Simulation summary

Compound, Symmetry, Case, Functional, Mean atomic volume [Å^3/atom], measured
Lu₃Pd₄Si₄, "Immm, orthorhombic", spin-restricted, r²SCAN+rVV10, 16.9, -
CaAlO(BO3), Ccc2, -, HSE06, 13.0, volume = 12.89 Å³/atom (diffraction)